Simulation summary

- tetragonal NbPt$_2$ (I4/mmm): r2SCAN meta-GGA volume 16.2 Å³/atom [experiment: NbPt2 (Immm): volume = 15.60 Å³/atom (diffraction)]
- LiScAuTl (F-43m): DFT-LDA (remark: doubtful: the gap is so narrow that the bands may be inverted) electron effective mass 0.78 m_e
- Nb5Zn (P-62m): r2SCAN meta-GGA formation energy 0.21 eV/atom
- chalcopyrite AgInTe$_2$, +0.75% uniaxial strain along [110]: r2SCAN+rVV10 energy relative to the unstrained cell 0.224 meV/atom, uniaxial stress, positive in tension 0.286 GPa
- rhombohedral KHBr$_2$ (R$\bar{3}$m): HSE06 hybrid DFT calculated smallest direct gap 5.623 eV, hole mass (harmonic mean over directions) 1.480 m_e, shear modulus (Hill average) 1.73 GPa, Young's modulus (Hill average) 4.88 GPa, elastic constant C11 10.73 GPa, elastic constant C12 7.09 GPa
- tetragonal ZrTiTa$_2$Si$_2$ (I4mm): HSEsol density of states within about 0.4 eV of the Fermi level 0.406 states/eV per atom, highest zone-centre vibration of the computed cell 410.0 cm⁻¹
- tetragonal CsRbGeBr$_3$Cl (I4mm): DFT (PBEsol) electron effective mass 0.17 m_e
- MgWO4 (P21/c): DFT-LDA electron effective mass 2.73 m_e
- tetragonal Zn$_3$AgCu$_2$ (P4/mmm): r2SCAN+SOC formation energy -0.08 eV/atom
- rhombohedral Ge$_2$S$_3$ (R$\bar{3}$), +1% uniaxial strain along [0001]: r2SCAN+rVV10 lattice constant a 6.082 Å, lattice constant c 20.05 Å, density 3.746 g/cm³, mean distance to the nearest neighbour 2.401 Å, shortest distance from S to its first shell of neighbours 2.392 Å, longest distance from S to its first shell of neighbours 2.437 Å
- monoclinic Cs$_2$GeS$_3$ (C2/m): DFT (PBEsol) transverse speed of sound in a polycrystal 1.325 km/s, elastic Debye temperature 137.3 K
- orthorhombic Ag$_2$O$_3$ (Fdd2): r2SCAN meta-GGA (remark: doubtful) formation energy -0.04 eV/atom [experiment: formation enthalpy = 33.9 kJ/mol (298 K)]
- monoclinic In$_2$PbBi$_2$ (C2/m): DFT (PBEsol) volume 28.9 Å³/atom
- orthorhombic Pd$_4$Sn (Cmmm): r2SCAN meta-GGA (remark: without LO-TO splitting) highest zone-center phonon 209 cm-1
- tetragonal HfAu$_4$Zn$_3$ (P4/mmm): DFT (PBEsol) formation energy -0.30 eV/atom
- tetragonal ordered BeSe$_{0.4}$Te$_{0.6}$ (I$\bar{4}$m2): PET-OMat-S (machine-learned potential) shear modulus (Hill average) 42.89 GPa, Young's modulus (Hill average) 104.3 GPa, elastic constant C11 125.2 GPa, elastic constant C12 18.70 GPa, elastic constant C13 40.20 GPa, elastic constant C33 102.8 GPa
- tetragonal MoTaO$_4$ (P$\bar{4}$2$_1$m): vdW-DF2 calculated band gap 0.00 eV
- CdGa2Se2 (R-3m): PET-OMat-S (machine-learned potential) shear modulus (Hill average) 7.59 GPa, Young's modulus (Hill average) 19.15 GPa, Poisson's ratio (Hill average) 0.261
- tetragonal Al$_2$Se$_5$ (I4/m): DFT (PBEsol) volume 23.6 Å³/atom
- SrCu2O4 (I41/a): r2SCAN0 calculated band gap 3.25 eV
- rhombohedral PdCu (R$\bar{3}$m): r2SCAN meta-GGA volume 13.2 Å³/atom [experiment: PdCu (Pm-3m): volume = 13.34 Å³/atom (diffraction)]
- tetragonal Rh$_3$CuAl$_4$ (P4/mmm): HSE06 hybrid DFT bulk modulus 186 GPa
- tetragonal Be$_4$CdTe$_5$ (I$\bar{4}$m2), -0.8% uniaxial strain along [001]: GFN1-xTB (tight binding) volume 23.6 Å³/atom
- trigonal RbGeO$_6$I (P312): r2SCAN meta-GGA calculated smallest direct gap 3.555 eV